First-principles data

formula, symmetry, case, method, remark, volume [Å³/atom], observed
RuWO5, I4mm, -, HSE06, doubtful, 16.8, -
CoB, Cmcm, -, r²SCAN, -, 7.6, CoB (Pnma): volume = 7.86 Å³/atom (diffraction)
Nb₂N (niobium subnitride), "P6₃/mmc, no. 194", -, r²SCAN, -, 13.6, -
SiGe, "P3m1, no. 156", +3% biaxial strain in the (0001) plane, PBEsol, -, 22.5, -